r²SCAN+rVV10 gives As1 Ge1 Hg1 Mg1 P3 Si1 (P1) an atomic volume of 22.0 Å³/atom.
r2SCAN meta-GGA gives InGaN2 (P-421m) a K_0 of 165 GPa.
r2SCAN meta-GGA gives Co1 Ir4 Ni2 Os1 Pt2 (P4/mmm) a K_0 of 286 GPa.
r2SCAN meta-GGA gives Hf6Os4Au3 (I4/mmm) a ΔH_f of -0.64 eV/atom.
r²SCAN+rVV10 predicts that Sr3As8Te3 (Pmn21) has a net magnetic moment μ of 0.00 Bohr magnetons per atom.
DFT (PBEsol) predicts that AlB2-type magnesium diboride has a calculated band gap E_g of 0.00 eV. Measurements on it find a band gap of 0 eV (a metal, no gap).
r2SCAN meta-GGA gives a (101)-oriented surface of Ga31 Ho16 Sb1 (Cm) (remark: on the Ga3Sb side of (101), next to Ga and Ho) an energy of dissociatively adsorbed H₂ with adjacent fragments, using the r²SCAN functional of -0.46 eV.
r²SCAN+rVV10 gives Mg4 N2 O1 (Fd-3m) a shear modulus G of 79 GPa and a Young's modulus (Y) of 193 GPa.
r2SCAN meta-GGA gives B4 Co4 Nd1 (P4₂/n) (remark: 4f moments left out; the magnetic order is undecided) a net magnetic moment μ of 0.00 Bohr magnetons per atom.
r2SCAN meta-GGA predicts that Co2 Pt1 Rh1 (P4/mmm) has a crystal density of 13.23 g/cm³, an energy above the lowest-energy combination of other phases of 26 meV/atom, an atomisation energy per atom of 5.19 eV/atom and an electronic density of states at the Fermi level N(E_F) of 0.72 per eV per atom.
vdW-DF-cx predicts that I4 Pd1 Rb1 Tl1 (Pmmm) has a net magnetic moment μ of 0.00 Bohr magnetons per atom.
r2SCAN meta-GGA gives Se1 Si1 Th1 (P2₁/m) a surface energy weighted by Wulff facet area fractions of 0.66 J/m2, an area fraction of the dominant facet family in the Wulff shape of 53 %, a flatness of the Wulff polyhedron of 2.4, an elongation of the Wulff shape of 1.01, an equilibrium morphology sphericity of 0.80 and a formation energy of a 5 nm nanoparticle of -1.202 eV/atom.
r²SCAN+U gives LiMnO₂ (lithium manganese dioxide) (I4₁/a) an atomic volume of 9.2 Å³/atom. Measurements on LiMnO2 (Pmmn) find a volume of 9.23 Å³/atom (diffraction).
r²SCAN+rVV10, with faces that a learned potential relaxed and DFT didn't predicts that CsPtCuC4 (Cmme) has an E_f (5 nm NP, from slabs relaxed by MLIP, not DFT) of 0.087 eV/atom.
r²SCAN+rVV10 predicts that In3 Mg6 Te14 Zn4 (P-3m1) has a crystal density of 5.03 g/cm³, an energy above the lowest-energy combination of other phases of 65 meV/atom, an atomisation energy per atom of 2.89 eV/atom and an electronic density of states at the Fermi level N(E_F) of 0.17 per eV per atom.
r2SCAN meta-GGA predicts that Mo1 O6 Tl2 (P2/c) has a crystal density of 8.31 g/cm³, an energy above the lowest-energy combination of other phases of -4 meV/atom and an atomisation energy per atom of 4.35 eV/atom.
r2SCAN meta-GGA predicts that a (11-20)-oriented surface of Ga3 Mo3 O11 Tl1 (P6₃mc) has an ionization energy of 4.90 eV.
HSE06 hybrid DFT predicts that Cr3 Ga1 O6 (R3) has a net magnetic moment μ of 0.30 Bohr magnetons per atom.
r²SCAN+U, scaled to measurement gives Cs1 Mg1 O4 Sn1 Tl1 (R3) (ion: Mn2+) a Mn²⁺ luminescence energy from r2SCAN+U of 2.42 eV.
r²SCAN+rVV10 gives Ca1 La1 O1 Sb1 (P4/nmm) a K_0 of 66 GPa.
r²SCAN with the RPA's correction gives D022 TaPd₃ a RPA-corrected mean E_vac for a set of vacancies of 2.00 eV.
HSE06 hybrid DFT gives Ba2 O12 Si3 Ti2 (P2₁3) a net magnetic moment μ of 0.00 Bohr magnetons per atom.
r²SCAN+rVV10 predicts that Mg30 Sn1 Te32 (P-43m) has a net magnetic moment μ of 0.00 Bohr magnetons per atom.
DFT-LDA predicts that Li8Hf7N12 (C2/m) has a crystal density of 8.98 g/cm³ and an energy above the lowest-energy combination of other phases of 21 meV/atom.
r2SCAN meta-GGA predicts that a (111)-oriented surface of Cu3 Ni1 (Pm-3m) (without spin polarization) has an electron work function of 4.89 eV.
r2SCAN meta-GGA predicts that Cu5 F2 Na5 O6 (P2₁/m) has a ΔH_f of -1.43 eV/atom.
r2SCAN meta-GGA predicts that Fe4 Hf1 Sc1 (F-43m) has a mean E_vac for a set of vacancies of 3.27 eV.
r2SCAN meta-GGA gives Al10 Gd6 Mg3 O48 Si6 Y6 (R-3) a shear modulus G of 92 GPa and a Young's modulus (Y) of 233 GPa.
r2SCAN meta-GGA predicts that a (010)-oriented surface of Cd11 H1 Li18 S39 Sb1 Sn9 (P1) has a surface energy σ of 0.49 J/m2.
DFT (PBEsol) predicts that As2 Cs1 Pd2 (C2/m) has a crystal density of 6.41 g/cm³, an energy above the lowest-energy combination of other phases of -44 meV/atom and an electronic density of states at the Fermi level N(E_F) of 0.29 per eV per atom.
r2SCAN meta-GGA predicts that KTi8O8N4 (P-3m1) has a net magnetic moment μ of 0.00 Bohr magnetons per atom.
r²SCAN+rVV10 predicts that Mo3 Na1 Se3 (P6₃/m) has an atomic volume of 20.7 Å³/atom.